First-principles data

1. PdNi in R-3m: LDA volume 12.4 Å^3/atom
2. CdMnTe2 in P-3m1: LDA volume 23.9 Å^3/atom
3. LiMg2Ge in Fm-3m: LDA volume 17.8 Å^3/atom
4. Ni3Cu3Sn2 in Pm: GGA-PBEsol volume 13.0 Å^3/atom
5. MgSnN2 in R3m: GGA-PBE volume 14.5 Å^3/atom
6. zeta-FeZn13, biaxial ε_∥ = +0.5%, (001) plane: AM05 volume 13.3 Å^3/atom [expt.: unstrained FeZn13 (C2/m): volume 14.66 Å³/atom (293 K, diffraction)]
7. TiAs in F-43m: GGA-PBEsol volume 23.0 Å^3/atom
8. Rb2PbO3 in Cmcm, ε_[100] = +1.6%, uniaxial: SevenNet-0 (machine-learned potential) volume 21.6 Å^3/atom [expt.: unstrained Rb2PbO3 (Cmc21): volume 20.34 Å³/atom (diffraction)]
9. Mg2CdCaS4 in Cm: SevenNet-0 (machine-learned potential) volume 25.7 Å^3/atom
10. Nb4GeC3 in P-43m: WC volume 16.2 Å^3/atom
11. Ba2Sn3 in Immm: MACE-MPA-0 (machine-learned potential) volume 36.1 Å^3/atom
12. Ba2AuScCl8 in P4mm: PBE+D3(BJ) volume 27.1 Å^3/atom
13. alpha-rhombohedral B, ε_[1-100] = -3%, uniaxial: GGA-PBEsol volume 7.0 Å^3/atom [expt.: unstrained B (R-3m): volume 7.32 Å³/atom (diffraction)]
14. ordered InP0.5Sb0.5 in R3m: GGA-PBEsol volume 29.6 Å^3/atom
15. Hg3Zn5S8 in P3m1, +3% biaxial strain in the (0001) plane: Stillinger-Weber (force field) volume 22.3 Å^3/atom
16. Nb2TiVS8 in Cm, biaxial ε_∥ = +1%, (001) plane: PET-OMat-S (machine-learned potential) volume 22.3 Å^3/atom
17. YCuSe2 in P21/c, biaxial ε_∥ = -3%, (100) plane: GGA-PBEsol volume 19.7 Å^3/atom
18. Sn in Fm-3m: MACE-MPA-0 (machine-learned potential) volume 27.5 Å^3/atom [expt.: Sn (I41/amd): volume 27.06 Å³/atom (298 K, diffraction)]
19. Ge2BiSbSe5 in R3m: rVV10 volume 27.6 Å^3/atom
20. high-temperature hexagonal CsCuCl3: MS2 volume 26.9 Å^3/atom [expt.: CsCuCl3 (P6122): volume 26.94 Å³/atom (diffraction)]
21. Li2CdMn3O8 in R-3m: MACE-MPA-0 (machine-learned potential) volume 11.8 Å^3/atom
22. orthorhombic perovskite KNbO3: GGA-PBEsol volume 12.8 Å^3/atom [expt.: volume 12.94 Å³/atom (diffraction)]
23. Ti4HfCN4 in R3m, biaxial ε_∥ = -2.25%, (0001) plane: GFN1-xTB (tight binding) volume 9.3 Å^3/atom
24. t-Te: rev-vdW-DF2 volume 34.5 Å^3/atom [expt.: volume 33.94 Å³/atom (diffraction)]